Task: estimate the r²SCAN+D4 result for the (001) face of PbFCl-type FLaS.
Answer: ionization potential 6.6 eV

Task: estimate the r²SCAN+rVV10 result for the (001) face of paralaurionite (ClHOPb).
Answer: ionization potential 6.1 eV

Task: estimate the r²SCAN+rVV10 result for the (111) face of Ba2Ru in Fm-3m, #225.
Answer: ionization potential 2.3 eV

Q: What does r²SCAN+rVV10 give for the (100) face of Cs2Cu4O3 in C2/m, #12?
A: The ionization potential is 2.3 eV.

Task: estimate the r²SCAN+rVV10 result for the (001) face of AsCaCs in P4/nmm, #129.
Answer: ionization potential 2.1 eV

Task: estimate the r2SCAN meta-GGA result for the (100) face of MoS4Ta in Pmma, #51.
Answer: ionization potential 6.2 eV

Task: estimate the r2SCAN meta-GGA result for the (101) surface of Na2SnO3 in C2/c.
Answer: ionization potential 5.3 eV

Task: estimate the r²SCAN+rVV10 result for the (111) surface of Cu2O in Pn-3m.
Answer: ionization potential 5.0 eV
In the lab, the (111) surface of Cu2O (Pn-3m) shows an ionisation energy of 5.78 eV ((111) face, 90 K, 6 eV laser photoemission).

Q: What does r²SCAN+rVV10 give for the (0001) face of delafossite AgO2Sc?
A: The ionization potential is 4.0 eV.

Q: What does r²SCAN+rVV10 give for the (01-11) face of Br2Cd3 in P-3m1, #164?
A: The ionization potential is 5.4 eV.

Task: estimate the r²SCAN+D4 result for the (0001) face of Ag2Br6Hf in R-3, #148.
Answer: ionization potential 6.6 eV

Q: What does r2SCAN meta-GGA give for the (10-14) face of MgN2Ti in R-3m, #166?
A: The ionization potential is 4.3 eV.